Task: estimate the HSE06 result for Ba10LaEu in I4/mmm.
Answer: computed band gap 0.00 eV

Q: What does r2SCAN give for In3NSb2 in #119?
A: The computed band gap is 0.00 eV.

Q: What does HSE06 give for LaPtZn in #187?
A: The computed band gap is 0.00 eV.

Q: What does HISS give for LuAsS2 in #8?
A: The computed band gap is 2.21 eV.

Q: What does r2SCAN+D3(BJ) give for In3GaSe2S2 in #160 (biaxially strained by +2% in the (0001) plane, cell otherwise fixed)?
A: The computed band gap is 0.80 eV.

Q: What does M11 give for SrCaCdAsSb in Cmc21 (-2% uniaxial strain along [100])?
A: The computed band gap is 5.46 eV.

Q: What does B3LYP give for BaCu2O2 in #141 (at 6 GPa)?
A: The computed band gap is 3.25 eV.

Q: What does PBEsol give for BaPdSnSi2 in #107 (at the lattice parameters of BaPdGeSi2)?
A: The computed band gap is 0.00 eV.

Q: What does r2SCAN give for MoW3 in #71?
A: The computed band gap is 0.00 eV.

Q: What does GLLB-SC give for B20 RuGe in #198?
A: The computed band gap is 0.15 eV.
Experiment gives RuGe (P213) a band gap of 0.15 eV (B20 cubic, ceramic, electrical resistivity).

Q: What does RS-DDH give for Pb3HgSe2Te2 in #160?
A: The computed band gap is 0.88 eV.

Q: What does PBEsol+DMFT give for CaVZnF6 in P312?
A: The computed band gap is 3.73 eV.